Calculated properties

Cd3Zn2SeTe4 (R3m, rhombohedral); PET-OMat-S (machine-learned potential); min. optical phonon freq. at Γ (imag. as negative) 22.66 cm-1; orientation-averaged phonon thermal conductivity at 300 K 4.324 W/mK; κ_ph(300 K) perpendicular to the c axis 4.511 W/mK; mean κ_lat of the monoisotopic crystal at T = 300 K 4.408 W/mK
La6Sb2Bi3As (C2); PBEsol; electronic density of states near the Fermi level (within about 0.4 eV) 0.222 states/eV per atom; max. Γ phonon freq. (computed cell) 143.0 cm-1; ΔH_mix relative to La3SbAs2 (Immm) and La3SbBi2 (Immm) 8.818 meV per atom
Sc3Al2AgSe8 (R3m, rhombohedral); MACE-MPA-0 (machine-learned potential); volume per atom 24.3 Å3/atom
ZrTiV2N4 (Pmmm, orthorhombic); PBEsol; min. optical phonon freq. at Γ (imag. as negative) 129.2 cm-1
B1 CaSe, +1% uniaxial strain parallel to [111]; LDA; energy relative to the unstrained structure 0.550 meV per atom; axial stress under uniaxial loading (tensile positive) 0.748 GPa
MgZnO2 (P4/mmm, tetragonal), +3% axial strain along [110] at fixed cross-section; HSE06; calculated E_g^dir 4.201 eV [experiment: MgZnO2 (alloy, P63mc): band gap 4.5 eV (film)]
Mg3Pt2PdGa3 (P-62m, hexagonal); PBEsol; volume per atom 16.6 Å3/atom
MgHfIr2 (Fm-3m, cubic); PBEsol; B_0 206 GPa
α-Sn, [110]–[001] shear strain: +4.5%; PET-OMAD-S (machine-learned potential); energy relative to the unstrained structure 5.026 meV per atom; shear component of the stress tensor 1.013 GPa
Cd4HgS4Se (R3m, rhombohedral); PET-OMat-S (machine-learned potential) (remark: without LO-TO splitting); ω_max(Γ) 277 cm-1
Mg2TaPt3 (P4/mmm, tetragonal); PBEsol; basal-plane ρλ 11.58 10⁻¹⁶ Ω m²; c-axis resistivity scaling figure of merit (ρ_0λ) 9.700 10⁻¹⁶ Ω m²; VRH Poisson's ratio 0.279; v_L (polycrystal) 4.353 km s⁻¹; polycrystalline shear wave velocity 2.409 km s⁻¹; Debye temperature Θ_D from the average sound velocity 320.1 K
beta-cristobalite-type GeO2 (I-42d, tetragonal), -1.2% uniaxial strain parallel to [001]; PBEsol; volume per atom 16.0 Å3/atom [experiment: unstrained GeO2 (P42/mnm): volume 9.26 Å³/atom (diffraction)]